* molybdenum monocarbide (Cmcm, #63), at 4 GPa: DFT-r2SCAN (remark: without LO-TO splitting) top optical phonon 544 cm-1
* SeF4 (P21), at 2 GPa: rVV10 (remark: without LO-TO splitting) top optical phonon 663 cm-1
* cubic perovskite potassium tantalum oxide, [001]–[110] shear strain: +2.4%: DFT-HSE06 (remark: without LO-TO splitting) top optical phonon 540 cm-1; vs measured: unstrained KTaO3 (Pm-3m): highest zone-centre phonon 546 cm⁻¹ (single crystal, 300 K, hyper-Raman scattering)
* Y₆P₃TeS₂ (C2/m, #12), [100]–[010] shear strain: +1.12%: PET-OMAD-S (machine-learned potential) (remark: without LO-TO splitting) top optical phonon 357 cm-1
* SrEuCu₂As₂ (P3̄m1, #164), using the SrCaCu₂As₂ cell parameters: PET-OMat-S (machine-learned potential) (remark: without LO-TO splitting) top optical phonon 211 cm-1
* HfTiNb8 (Cmmm): PET-MAD-S 1.6 (machine-learned potential) (remark: without LO-TO splitting) top optical phonon 209 cm-1
* MnPd5 (P-62m): SevenNet-0 (machine-learned potential) (remark: not the ground state; without LO-TO splitting) top optical phonon 173 cm-1
* Sn₃Si₂Ge (Imm2, #44), -1% isotropic strain within the (001) plane: PBE0-1/3 (remark: without LO-TO splitting) top optical phonon 408 cm-1
* LaFe₂Si (R3̄m, #166): HISS (remark: doubtful; without LO-TO splitting) top optical phonon 326 cm-1
* ordered Mg₀.₅Cd₀.₅S₀.₂₅Te₀.₇₅ (Cm, #8): DFT-r2SCAN (remark: without LO-TO splitting) top optical phonon 281 cm-1
* NbMo₂Se₂Te₄ (P3m1, #156), -3% isotropic strain within the (0001) plane: r²SCAN+rVV10 (remark: without LO-TO splitting) top optical phonon 311 cm-1
* ordered Mg₀.₅Zn₀.₅PbAs₂ (I4̄, #82), +1.2% uniaxial deformation along [100]: DFT-r2SCAN (remark: without LO-TO splitting) top optical phonon 299 cm-1
* TiPtCu₄ (F4̄3m, #216), [110]–[001] shear strain: +4.5%: EAM (force field) (remark: without LO-TO splitting) top optical phonon 412 cm-1
* ordered Sn₀.₂₅Si₀.₇₅ (Imm2, #44), -0.8% uniaxial deformation along [001]: CHGNet 0.3.0 (machine-learned potential) (remark: without LO-TO splitting) top optical phonon 352 cm-1
* Li₂Al (Cmcm, #63): DFT-PBEsol (remark: without LO-TO splitting) top optical phonon 405 cm-1
* RhRu (Pm3̄m, #221): HSE12 (remark: doubtful; without LO-TO splitting) top optical phonon 144 cm-1
* SrCu2Te2 (I4/mmm): PET-MAD-S 1.6+D3(BJ) (machine-learned potential) (remark: without LO-TO splitting) top optical phonon 150 cm-1
* SrNiAuGa (R3m): HSE03 (remark: without LO-TO splitting) top optical phonon 201 cm-1
* AgCu2AsS4 (I-42m): DFT-PBEsol (remark: without LO-TO splitting) top optical phonon 335 cm-1
* Co₄Al₃Ge (P4/mmm, #123): DFT-PBEsol (remark: without LO-TO splitting) top optical phonon 385 cm-1
* SnWMoSe₆ (Cm, #8), using the SnWMoS₆ cell parameters: r²SCAN+rVV10 (remark: without LO-TO splitting) top optical phonon 333 cm-1
* scheelite-type barium tungstate, [110]–[001] shear strain: +2.4%: PET-OMat-S (machine-learned potential) (remark: without LO-TO splitting) top optical phonon 869 cm-1; vs measured: unstrained BaWO4 (scheelite, I41/a): highest zone-centre phonon 926 cm⁻¹ (single crystal, 300 K, Raman scattering)
* AgSn₂Bi₃ (Cc, #9): PET-OMat-S (machine-learned potential) (remark: without LO-TO splitting) top optical phonon 143 cm-1
* Mg₂Cd₄S₃Se₃ (P3m1, #156), +2% isotropic strain within the (0001) plane: DFT-PBEsol (remark: without LO-TO splitting) top optical phonon 350 cm-1
* Ag₂GeTe₂Se (Cmc2₁, #36), using the Ag₂GeTe₂S cell parameters: MACE-MPA-0 (machine-learned potential) (remark: without LO-TO splitting) top optical phonon 218 cm-1
* ordered Mg₀.₄Cd₀.₂Zn₀.₄Te (R3m, #160): DFT-HSE06 (remark: without LO-TO splitting) top optical phonon 285 cm-1
* Ba₂Al₂O₅ (C2/m, #12): DFT-r2SCAN (remark: without LO-TO splitting) top optical phonon 737 cm-1
* CsNbOBrCl₃ (P1, #1): DFT-PBEsol (remark: without LO-TO splitting) top optical phonon 729 cm-1
* ordered AlP₀.₆As₀.₄ (Imm2, #44), at 1 GPa: DFT-r2SCAN (remark: without LO-TO splitting) top optical phonon 453 cm-1
* rubidium auride (Fm3̄m, #225): DFT-PBEsol (remark: without LO-TO splitting) top optical phonon 68 cm-1
* plumbic chloride (C2/c, #15), at 3 GPa: rVV10 (remark: without LO-TO splitting) top optical phonon 320 cm-1
* 2H-YCuO2 (P63/mmc), +0.8% uniaxial strain along [0001]: DFT-PBEsol (remark: without LO-TO splitting) top optical phonon 719 cm-1